Computed values

| Crystal | Space group | Case | Theory | Result | expt. |
|---|---|---|---|---|---|
| rock-salt ZrC | Fm-3m, No. 225 | - | DFT (PBE) | lattice constant a 4.711 Å; density 6.559 g/cm³; mean distance to the nearest neighbour 2.355 Å; mean distance from C to its 6 nearest neighbours 2.355 Å | a = 4.693 Å, density = 6.73 g/cm³ (cubic, 293 K) |
| orthorhombic Sc$_2$AlN$_3$ | Cmc2$_1$, No. 36 | - | DFT (PBEsol) | lattice constant a 10.65 Å; lattice constant b 6.136 Å; lattice constant c 4.452 Å; density 3.629 g/cm³; mean distance to the nearest neighbour 1.964 Å; mean distance from Al to its 4 nearest neighbours 1.945 Å | - |
| monoclinic Ge$_5$SiN$_8$ | Pm, No. 6 | Al$_\text{Ge}$ defect (site 2 of 5), site fraction 1/10 | DFT (PBEsol) | lattice constant a 8.009 Å; lattice constant b 3.046 Å; lattice constant c 7.989 Å; mean distance from the doped site to its 4 nearest neighbours 1.841 Å; change in volume per atom 0.344 % | - |
| Au2Bi | Fd-3m | - | DFT (PBE) | lattice constant a 8.082 Å | a = 7.96 Å (C15 (Cu2Mg type), diffraction) |